First-principles data

According to PET-MAD-S 1.6+D3(BJ) (machine-learned potential), orthorhombic silicon disulfide (+3% strain along the [100] axis, no transverse cell relaxation) (remark: without LO-TO splitting) has a maximum zone-center phonon frequency (no LO-TO splitting) of 627 cm⁻¹. As measured, unstrained SiS2 (bulk chain structure of edge-sharing tetrahedra, Ibam) has a highest zone-centre phonon of 630 cm⁻¹ (Raman).